We ran HSEsol on Y8Si5C (space group I-4) (-1.2% biaxial strain in the (001) plane) and found that its mean atomic volume is 22.2 Å³/atom.
We ran PBEsol on MoTi5Si2 (space group P-4m2) and found that its mean atomic volume is 14.8 Å³/atom.
When HgBeS2 (space group R3m) is calculated with r²SCAN (remark: without LO-TO splitting), the highest optical phonon frequency at Γ is 589 cm-1.
We ran HSE06 on Sb2Te2Se (space group P2_1/m) and found that its computed min. direct gap is 0.765 eV and its harmonic average of the effective mass of holes over crystal directions is 0.254 m0. As measured, Sb2Te2Se (alloy, R-3m) has a band gap of 0.38 eV (4.2 K, infrared transmission).
We ran HSE06 on MoZr3C2N2 (space group P-6m2) and found that its computed electronic band gap is 0.00 eV.
We ran LDA on YGe2 (space group I4/mmm) and found that its frequency of the lowest Γ-point optical mode (negative values denote imaginary frequencies) is 110.3 cm-1.
When AgScBa2O4 (space group P4/mmm) is calculated with PBEsol, the formation energy from the elements is -2.55 eV/atom.
When AgHg2InS4 (space group I-42m) is calculated with MACE-MPA-0+D3(BJ) (machine-learned potential), the formation energy from the elements is -0.34 eV/atom.